First-principles data

Within PET-OMat-S (machine-learned potential), C15b ZrNi5 ((111) biaxial strain, ε = -2.4%) is found to have an energy relative to the unstrained cell of 15.86 meV/atom and a mean in-plane stress, positive in tension of -8.855 GPa. Within rev-vdW-DF2, tungsten(IV) sulfide (P63mc, #186) is found to have a density of 7.759 g/cm³, a mean distance to the nearest neighbour of 2.430 Å, a lattice constant a of 3.187 Å, a lattice constant c of 12.07 Å and a mean distance from the W site to its 6 nearest neighbours of 2.430 Å. When WS2 (P63/mmc) is measured, the density is 7.6 g/cm³. MnFePtNi (Pmmm, #47) was studied in PET-OMat-S (machine-learned potential), where its bulk modulus equals 244 GPa. Within PBEsol, TaNbC (P3m1, #156) (P3m1 ordered phase, 17% dissimilar pairs) is found to have a density of states within about 0.4 eV of the Fermi level of 0.379 states/eV per atom and an energy relative to the P3m1 order with 33% unlike pairs of 0.902 meV/atom. Within GFN1-xTB (tight binding), 15R-carborundum is found to have a hole mass (harmonic mean over directions) of 1.011 m_e. In experiments on SiC (α, P63mc), the hole mass is 1 m_e (weighted average). Cs2LiInCl6 (P4/mmm, #123) was studied in PBEsol, where its calculated smallest direct gap equals 1.269 eV. Mo2Co (Fm-3m, #225) (1.5 GPa) was studied in PBE, where its density of states within about 0.2 eV of the Fermi level equals 1.227 states/eV per atom and its mean Fermi velocity equals 3.456 10⁵ m/s. Cu (Fm-3m) was studied in LDA, where its density of states within about 0.2 eV of the Fermi level equals 0.289 states/eV per atom and its mean Fermi velocity equals 11.09 10⁵ m/s. Within revTPSS, Hf2PdH2 (I4/mmm, #139) ((001) biaxial strain, ε = +3%) is found to have a density of states within about 0.2 eV of the Fermi level of 0.643 states/eV per atom. Ni6BGa2 (P-62m, #189) was studied in MACE-MPA-0 (machine-learned potential), where its elastic constant C44 equals 105.2 GPa, its Poisson's ratio (Hill average) equals 0.321, its longitudinal speed of sound in a polycrystal equals 5.577 km/s, its transverse speed of sound in a polycrystal equals 2.865 km/s and its elastic Debye temperature equals 430.8 K. Cu3Zn3OS5 (P3m1) (at 3 GPa) was studied in PBE+D3(BJ), where its change in volume equals -5.757 %. Within PBEsol, Co4Cu (Cm, #8) (-2% [100] uniaxial strain) is found to have a density of states within about 0.2 eV of the Fermi level of 0.977 states/eV per atom, a spin polarisation near the Fermi level of -65.38 %, a largest spin moment on one atom of 1.551 μB, an energy relative to the unstrained cell of 3.443 meV/atom and a uniaxial stress, positive in tension of -5.269 GPa. Within PBE, In3N2As (Imm2, #44) ((001) biaxial strain, ε = +2%) is found to have a density of states within about 0.2 eV of the Fermi level of 0.070 states/eV per atom. FeGa2Te4 (P-42m) was studied in PBEsol (remark: not the ground state), where its calculated band gap equals 0.00 eV. Within PET-OMat-S (machine-learned potential), MgNi2O3 (P-3m1, #164) (under biaxial strain of -3% in the (0001) plane, other dimensions fixed) (remark: without LO-TO splitting) is found to have a highest zone-center phonon of 615 cm-1. Within LDA, KGaSnO4 (P63, #173) is found to have a formation energy of -1.94 eV/atom. Within PET-OMat-S (machine-learned potential), zinc-blende ZnS (F-43m) is found to have a shear modulus (Hill average) of 33.52 GPa, a Young's modulus (Hill average) of 86.64 GPa, an elastic constant C11 of 96.96 GPa, an elastic constant C12 of 55.72 GPa, an elastic constant C44 of 46.44 GPa and a Poisson's ratio (Hill average) of 0.292. Experimentally, it has a shear modulus of 33 GPa (cubic, 293 K, polycrystal average from single-crystal data), a Young's modulus of 74.5 GPa (Cleartran), a C11 of 102 GPa (sphalerite, single crystal, 298 K), a C12 of 66.64 GPa (cubic, single crystal, 77 K, constant E), a C44 of 46.2 GPa (cubic ZnS structure) and a Poisson's ratio of 0.31 (cubic, polycrystal, 293 K). delafossite ScCuO2 (R-3m, #166) (1.5 GPa) was studied in PBEsol, where its change in volume equals -1.036 %. Within optB88-vdW, ordered GeS0.75Se1.25 (C2, #5) ((001) biaxial strain, ε = +1%) is found to have a hole mass (harmonic mean over directions) of 1.673 m_e, an energy relative to the unstrained cell of 1.026 meV/atom and a mean in-plane stress, positive in tension of 0.606 GPa. chromium germanium tritelluride (R-3, #148) was studied in r²SCANh, where its magnetic moment equals 0.60 μB/atom. Measurements on it find a net moment of 0.6 μB/atom (roughly, at 2 K, by SQUID magnetometry, on a single crystal). Within vdW-DF-cx, AuCu3Sn4 (P2/m, #10) (+1.5% [100] uniaxial strain) is found to have an energy relative to the unstrained cell of 1.518 meV/atom and a uniaxial stress, positive in tension of 1.724 GPa. ordered Cd0.5Mg0.5Cl2 (I-4, #82) was studied in MACE-MPA-0 (machine-learned potential) (remark: doubtful: it relaxed to a cell whose proportions differ from the given one's by over 8%), where its lowest optical phonon at the zone centre (negative if imaginary) equals 46.05 cm⁻¹. calcite-type zinc(II) carbonate ((0001) biaxial strain, ε = +1%) was studied in WC, where its hole mass (harmonic mean over directions) equals 1.676 m_e, its energy relative to the unstrained cell equals 1.672 meV/atom and its mean in-plane stress, positive in tension equals 2.871 GPa. Within PBE+D4, NaBiO2 (C2/c, #15) (+0.75% [001] uniaxial strain) is found to have an electron effective mass of 0.36 m_e.